Crystal  Symmetry  Case  Method  Mean atomic volume [Å3/atom]  experiment
ordered In0.5Ga0.5P  R3m  -2% biaxial strain in the (0001) plane  PBE  23  -
NbN (niobium nitride)  I41md  -  PBE  11  NbN (Fm-3m): volume 10.52 Å³/atom (diffraction)
AsBr4Cu  C2/m  -  MACE-MPA-0+D3(BJ) (machine-learned potential)  26  -
WZ indium phosphide  -  -  PBE  26  InP (F-43m): volume 25.41 Å³/atom (diffraction)
AsSb3Se3Te3  R3m  -  SevenNet-0+D3(BJ) (machine-learned potential)  28  -
GeHfO8Si2  Imm2  +1% biaxial strain in the (001) plane  PET-MAD-S 1.6+D3(BJ) (machine-learned potential)  9  -
zinc-blende aluminum nitride  -  +2.25% biaxial strain in the (111) plane  PET-MAD-S 1.6 (machine-learned potential)  11  unstrained AlN (P63mc): volume 10.43 Å³/atom (diffraction)
ordered Zr0.25Ti0.75N  Pm-3m  -2% uniaxial strain along [001]  PBEsol  10  -
ZrSSe  P3m1  -  LDA  22  -
ordered Sn0.5Ge0.3Si0.2  Cm  -  GFN1-xTB (tight binding)  28  -
Ir2NbO8Ti  Cmmm  -  PBE  11  -
In3AlP2Sb2  R3m  -1% uniaxial strain along [11-20]  PBEsol  28  -
TaWCo6  P4/mmm  +1.6% biaxial strain in the (001) plane  EAM (force field)  12  -
Al3BiO6  Cm  -  SevenNet-l3i5 (machine-learned potential)  12  -
SrAl2SnO6  P4/mmm  -  MACE-MPA-0 (machine-learned potential)  11  -
AlCrCSi  R3m  at 6 GPa  PBE  11  -
HNaO5Zr2  Cm  -  PBE+D3(BJ)  13  -
α-tungsten trioxide  P4/nmm  -  PET-MAD-S 1.6 (machine-learned potential)  14  volume 13.83 Å³/atom (diffraction)
rock-salt germanium monosulfide  Fm-3m  -  LDA  18  GeS (Pnma): volume 20.48 Å³/atom (diffraction)
TiCu  Amm2  -3% uniaxial strain along [100]  PBE  14  unstrained TiCu (P4/mmm): volume 14.08 Å³/atom (diffraction)
I2NbP2Sc  P2/m  -  PBE+D3(BJ)  24  -
Co3Cu2Ni3  R-3m  at 10 GPa  PET-OMat-S (machine-learned potential)  11  -
CaCoF5  C2/c  -  PBE+U  15  -
ordered ZnS0.6Se0.4  Cm  -  PBEsol  20  -